Q: What does DFT (PBEsol) give for BN (space group F-43m) (-3% uniaxial strain along [111]) (remark: without LO-TO splitting)?
A: The ω_max(Γ) is 1139 cm-1.
When unstrained BN (zinc blende (cubic), F-43m) is measured, the highest zone-centre phonon is 1056 cm⁻¹ (Raman scattering).

Q: What does MACE-MPA-0 (machine-learned potential) give for rhombohedral GaAl₂LuO₆ (space group R3, No. 146) (remark: without LO-TO splitting)?
A: The ω_max(Γ) is 678 cm-1.

Task: estimate the rev-vdW-DF2 result for orthorhombic Mo₃PtTe₈ (space group Pmm2, No. 25) (+1.5% equibiaxial strain in (010)).
Answer: N(E) within ~0.4 eV of E_F 0.431 states/eV per atom

Q: What does DFT (r2SCAN) give for monoclinic ordered CdSe₀.₃₇₅Te₀.₆₂₅ (space group Pm, No. 6) (Pm chemical order, 33% hetero-pairs)?
A: The density ρ is 5.616 g cm⁻³, the average nearest-neighbor distance is 2.742 Å, the cell parameter a is 7.838 Å, the unit-cell parameter b is 4.530 Å, the c-axis length is 15.01 Å and the β (conventional cell) is 100.1 °.

Task: estimate the DFT (PBE) result for alpha-quartz germanium oxide (remark: doubtful).
Answer: Poisson's ratio (Voigt–Reuss–Hill average) 0.222
Measurements on GeO2 (amorphous) find a Poisson's ratio of 0.21.

Task: estimate the DFT (PBE) result for tetragonal CuBa₂Sc₂O₆ (space group I4/mmm, No. 139).
Answer: V/N 15.1 Å3/atom

Q: What does PET-OMat-S (machine-learned potential) give for orthorhombic Pb₂Ni (space group Pnnm, No. 58)?
A: The VRH shear modulus G is 18.20 GPa, the VRH Young's modulus is 48.62 GPa, the Poisson's ratio (Voigt–Reuss–Hill average) is 0.336, the longitudinal wave velocity of the polycrystalline aggregate is 2.605 km s⁻¹, the v_t (polycrystal) is 1.295 km s⁻¹ and the elastic Debye temperature θ_D is 149.7 K.

Q: What does hybrid DFT (HSE06) give for monoclinic Sn₃Ge₄SeTe₆ (space group Cm, No. 8) (-3% biaxial (001) strain at constant perpendicular cell length)?
A: The computed minimum direct band gap is 0.511 eV.